Computed values

With PET-OMat-S (machine-learned potential), we obtain for tetragonal LaCoGe<sub>6</sub> (space group P4/mmm) (remark: doubtful: the cell is unstable against strain in DFT) a bulk elastic modulus of 76 GPa.
Calculations on orthorhombic Ti<sub>3</sub>Ga (space group Cmcm) with HSE06 yield a calculated band gap of 0.00 eV.
Calculations on Cd4AsSe2I (space group C2) with revTPSS yield a calculated band gap of 0.67 eV.
Calculations on rock-salt LaN (space group Fm-3m) with r²SCAN yield a Poisson's ratio (Hill) of 0.269, a longitudinal sound velocity v<sub>l</sub> (polycrystalline) of 5.776 km s⁻¹, a shear sound speed (polycrystalline) of 3.248 km s⁻¹ and a Debye temperature from elastic constants of 405.6 K. Measurements on LaN (Fm-3m) find a Debye temperature of 300 K (calorimetric).
With PET-MAD-S 1.6 (machine-learned potential), we obtain for hexagonal Nb<sub>4</sub>Ag<sub>3</sub> (space group P6/mmm) (in the unit cell of Nb<sub>4</sub>Cu<sub>3</sub>) a bulk elastic modulus of 204 GPa.
With r²SCAN, we obtain for tetragonal Ir<sub>3</sub>Co<sub>4</sub>Rh (space group P4mm) (4.5 GPa) a magnetic moment of 1.12 μB/atom.
Calculations on tetragonal Fe<sub>2</sub>Ni<sub>3</sub>Cu (space group P4/mmm) with SevenNet-0 (machine-learned potential) yield an elastic tensor component C<sub>44</sub> of 54.91 GPa, a Poisson's ratio (Hill) of 0.376, a longitudinal sound velocity v<sub>l</sub> (polycrystalline) of 4.813 km s⁻¹, a shear sound speed (polycrystalline) of 2.145 km s⁻¹ and a Debye temperature from elastic constants of 319.9 K.
With GFN1-xTB (tight binding), we obtain for 21H-SiC (+3% biaxial strain parallel to (0001), zero out-of-plane strain) a calculated E<sub>g</sub> (direct) of 2.752 eV. Experiment gives unstrained SiC (3C, F-43m) a smallest direct gap of 6.0 eV (298 K).
With r²SCAN, we obtain for Pd3Co4Ru (space group Cm) (remark: doubtful) a volume of 13.1 Å³/atom.
Calculations on rhombohedral ordered Hf<sub>0.75</sub>Ti<sub>0.25</sub>Se<sub>2</sub> (space group R-3m) (in the unit cell of Hf<sub>3</sub>TiS<sub>8</sub>) with rev-vdW-DF2 yield an elastic tensor component C<sub>33</sub> of 102.7 GPa, an elastic tensor component C<sub>44</sub> of 11.80 GPa and a Poisson's ratio (Hill) of 0.330.
With r²SCAN, we obtain for Cs2HfF6 (space group Fm-3m) an electron band mass of 0.49 m_e.
Calculations on rhombohedral In<sub>3</sub>Bi<sub>3</sub>Se<sub>7</sub>S (space group R3m) (+0.75% (11-20) biaxial strain) with PET-MAD-S 1.6 (machine-learned potential) yield a volume of 30.5 Å³/atom.
With PET-MAD-S 1.6 (machine-learned potential), we obtain for rhombohedral Na<sub>2</sub>CaBe<sub>2</sub>F<sub>8</sub> (space group R-3m) a softest optical mode frequency at q = 0 (negative if unstable) of -74.24 cm⁻¹.
With LDA, we obtain for cubic Sr<sub>2</sub>CoPO<sub>6</sub> (space group Fm-3m) a magnetic moment of 0.40 μB/atom.
Calculations on rocksalt TiC (space group Fm-3m) with PET-MAD-S 1.6 (machine-learned potential) yield a shear modulus (VRH average) of 177.7 GPa, a Young's modulus (Voigt–Reuss–Hill average) of 430.1 GPa, an elastic tensor component C<sub>11</sub> of 500.7 GPa, an elastic tensor component C<sub>12</sub> of 120.8 GPa, an elastic tensor component C<sub>44</sub> of 170.0 GPa and a Poisson's ratio (Hill) of 0.210. In the lab, it shows a shear modulus of 188.51 GPa, a Young's modulus of 451 GPa (NaCl type, 298 K), a C11 of 500 GPa, a C12 of 113 GPa (NaCl structure), a C44 of 175 GPa and a Poisson's ratio of 0.19.
Calculations on rhombohedral Ca<sub>4</sub>HgPb<sub>2</sub> (space group R-3m) with AM05 (remark: doubtful: it includes the strain energy of another functional's geometry) yield a heat of formation of -0.56 eV per atom.
With r²SCAN, we obtain for tetragonal TiWMn (space group I4mm) (+2% (110) biaxial strain) a lattice strain Δd/d<sub>0</sub> of the (110) planes of -1.741 %.
Calculations on monoclinic Ni<sub>2</sub>CuAl (space group P2/m) with MACE-MPA-0 (machine-learned potential) yield a heat of formation of -0.27 eV per atom. Experiment gives Ni2CuAl (alloy, Pm-3m) a formation enthalpy of -155.6 kJ/mol (high-temperature direct reaction calorimetry).
With PET-MAD-S 1.6 (machine-learned potential), we obtain for rhombohedral Pb<sub>3</sub>ZnS<sub>4</sub> (space group R-3m) a volume of 23.8 Å³/atom.
Calculations on K2TiFCl4 (space group P4/mmm) with r²SCAN yield an onset energy of strong light absorption (abs. coeff. 10/μm) of 4.373 eV, a power reflection coefficient at 589 nm of 7.313 %, a RI at 589 nm of 1.741, an extinction coefficient κ (λ = 589 nm) of 0.001, a RI at 193 nm of 1.575 and an extinction coefficient κ (λ = 193 nm) of 0.459.
Calculations on rhombohedral Sc<sub>4</sub>CoAu<sub>2</sub>Ga (space group R-3m) with HSE06 yield an elastic tensor component C<sub>33</sub> of 189.6 GPa, an elastic tensor component C<sub>44</sub> of 33.67 GPa, a Poisson's ratio (Hill) of 0.338, a longitudinal sound velocity v<sub>l</sub> (polycrystalline) of 4.477 km s⁻¹, a shear sound speed (polycrystalline) of 2.216 km s⁻¹ and a Debye temperature from elastic constants of 280.9 K.
With HSE06, we obtain for cubic SnP<sub>2</sub> (space group Pa-3) a N(E) within ~0.4 eV of E<sub>F</sub> of 0.145 states/eV per atom.
Calculations on cubic NaHgPbSb (space group F-43m) with MACE-MPA-0 (machine-learned potential) yield a volume of 29.0 Å³/atom.
With vdW-DF-cx, we obtain for triclinic ZnAl<sub>3</sub>AsTe<sub>4</sub> (space group P1) a calculated E<sub>g</sub> (direct) of 1.800 eV.
Calculations on TlNiAlF6 (space group P312) (+1.2% biaxial strain in the (0001) plane) with PBEsol yield a maximum local spin moment of 1.649 μ_B, a strain energy of 1.382 meV/atom and an average in-plane stress (σ<sub>xx</sub> + σ<sub>yy</sub>)/2 (tensile > 0) of 1.277 GPa.
Calculations on hexagonal LaPdP (space group P6<sub>3</sub>/mmc) with PET-OMAD-S (machine-learned potential) yield a bulk elastic modulus of 109 GPa.
With PBEsol, we obtain for monoclinic AgCuZnSnSe<sub>4</sub> (space group C2) (C2 ordering) a volume of 24.1 Å³/atom.
Calculations on tetragonal Ta<sub>5</sub>WCo<sub>4</sub> (space group P4/mmm) (3 GPa) with optPBE-vdW yield a calculated band gap of 0.00 eV.
Calculations on tetragonal ordered MgSn<sub>0.5</sub>Si<sub>0.5</sub>N<sub>2</sub> (space group I-42m) (+0.5% uniaxial strain parallel to [001]) with LAK yield a strain energy of 0.113 meV/atom and a σ (uniaxial, tension positive) of 0.839 GPa.
With HSE06, we obtain for rhombohedral ordered CuAl<sub>0.5</sub>Ga<sub>0.5</sub>O<sub>2</sub> (space group R-3m) a volume of 10.5 Å³/atom.
Calculations on trigonal WSSe (space group P3m1) (+1.5% biaxial strain parallel to (0001), zero out-of-plane strain) with r²SCAN+D3(BJ) yield a harmonic mean of the directional hole effective masses of 0.799 m_e, a strain energy of 7.160 meV/atom and an average in-plane stress (σ<sub>xx</sub> + σ<sub>yy</sub>)/2 (tensile > 0) of 3.969 GPa.
With LDA, we obtain for DyCu2Si2 (space group I4/mmm) (+2% uniaxial strain along [001]) a maximum local spin moment of 4.717 μ_B. As measured, unstrained DyCu2Si2 (I4/mmm) has an ordered moment of 8.2 μB (for Dy, neutron powder diffraction).